Formula, Space group, Case, Method, Remark, Theoretical E_g (direct) [eV], measured
GaAl5P3As3, Cm, on the lattice of InAl5P3As3, PBE0@PBE, -, 2.897, -
Bi1 Ga2 In1 O6, P-3m1, -, GGA-PBE, -, 1.766, -
chalcopyrite CdSiAs2, -, -, r²SCAN, -, 1.082, "band gap 1.55 eV (chalcopyrite, at Γ)"
InGaAl2O6, Cm, -, HSE, -, 4.807, -
GeSi3O8, C2/m, -, GW (G0W0 from PBE), -, 6.591, -
HfPtSi, F-43m, -, GW (G0W0 from PBE), -, 2.711, -
SiGe, P-6m2, -2% uniaxial strain along [11-20], revPBE, -, 0.648, -
Bi1 Ge1 S7 Sb3, P3m1, -, HSE06@PBE, -, 0.858, -
BiSbSeTe2, R3m, at 3 GPa, GW (G0W0 from PBE), doubtful: the gap is so narrow that the bands may be crossed or inverted, 0.096, -
Ba2 Ge1 S4 Sn1, -, 2D slab, GLLB-SC, -, 0.991, -
C2 Si1 Sn1, P-3m1, -, HSE06@PBE, -, 1.712, -
beta-Si3N4, P63/m, "+3.6% biaxial strain in the (0001) plane, other dimensions held", HSE06@PBE, -, 5.531, "unstrained Si3N4 (cubic spinel, Fd-3m): band gap 4.8 eV (powder, soft X-ray absorption and emission spectroscopy)"